{"formula": "NaMgH3", "sg": "R-3", "xc": "hybrid DFT (HSE06)", "theoretical band gap [eV]": 4.9}
{"formula": "orthorhombic Sr2SnSe3", "sg": "Imm2", "xc": "hybrid DFT (HSE06)", "theoretical band gap [eV]": 2.3}
{"formula": "trigonal Tl2S", "sg": "P-3m1", "xc": "HSE06+D3", "theoretical band gap [eV]": 0.0, "lab value": "Tl2S (R-3): band gap = 1.0 eV (approximate)"}
{"formula": "orthorhombic Ni5Be", "sg": "Cmmm", "xc": "DFT (r2SCAN)", "theoretical band gap [eV]": 0.0}
{"formula": "FeBrCl", "sg": "Pmm2", "xc": "r2SCAN+rVV10", "theoretical band gap [eV]": 0.8}
{"formula": "Li3Zn2SbO6", "sg": "C2/m", "xc": "DFT (r2SCAN)", "theoretical band gap [eV]": 3.4}
{"formula": "rhombohedral KTbS2", "sg": "R-3m", "xc": "DFT (r2SCAN)", "remark": "4f levels left out", "theoretical band gap [eV]": 2.7}
{"formula": "orthorhombic CsYHgSe3", "sg": "Cmcm", "xc": "DD-r2SCANH with spin-orbit coupling", "theoretical band gap [eV]": 2.8, "lab value": "optical gap = 2.54 eV (orthorhombic, single crystal, (001) face)"}
{"formula": "orthorhombic CuReO4", "sg": "Cmcm", "xc": "r2SCAN+rVV10", "theoretical band gap [eV]": 1.0}
{"formula": "hexagonal TlMgCl3", "sg": "P6_3/mmc", "xc": "r2SCAN+rVV10", "theoretical band gap [eV]": 4.9}
{"formula": "hexagonal YIrSn", "sg": "P-62m", "xc": "DFT (r2SCAN)", "theoretical band gap [eV]": 0.0}
{"formula": "hexagonal GdPdAl", "sg": "P-62m", "xc": "DFT (r2SCAN)", "theoretical band gap [eV]": 0.0}
{"formula": "orthorhombic Tl2CdCl4", "sg": "Cmce", "xc": "r2SCAN+rVV10", "theoretical band gap [eV]": 3.3}
{"formula": "BaSnSi3O9", "sg": "P-6c2", "xc": "DFT (r2SCAN)", "theoretical band gap [eV]": 4.7}
{"formula": "trigonal Li2TiF6", "sg": "P-31m", "xc": "DD-r2SCANH", "theoretical band gap [eV]": 9.9}
{"formula": "tetragonal SrIr2Ge2", "sg": "I4/mmm", "xc": "DFT (r2SCAN)", "theoretical band gap [eV]": 0.0}
{"formula": "Ir3Te2Se6", "sg": "R-3", "xc": "DFT (r2SCAN)", "theoretical band gap [eV]": 0.0}
{"formula": "Mg14ZnO15", "sg": "I4/m", "xc": "r2SCAN+rVV10", "theoretical band gap [eV]": 5.1}
{"formula": "tetragonal YBi2HO4", "sg": "P4/mmm", "xc": "hybrid DFT (HSE06)", "theoretical band gap [eV]": 2.6}
{"formula": "ScAlO3 perovskite", "xc": "DD-r2SCANH", "theoretical band gap [eV]": 7.7}
{"formula": "hexagonal NaCuSe", "sg": "P6_3/mmc", "xc": "hybrid DFT (HSE06)", "theoretical band gap [eV]": 1.1}
{"formula": "β-Ga2O3", "sg": "C2/m", "xc": "an optimally tuned hybrid with spin-orbit coupling", "theoretical band gap [eV]": 5.1, "lab value": "band gap = 4.85 eV (beta, monoclinic)"}
{"formula": "La2Ni2I", "sg": "P-6m2", "xc": "DFT (r2SCAN)", "theoretical band gap [eV]": 0.0}
{"formula": "BaAlGe", "sg": "P-6m2", "xc": "DFT (r2SCAN)", "theoretical band gap [eV]": 0.0, "lab value": "band gap = 0 eV (a metal, no gap)"}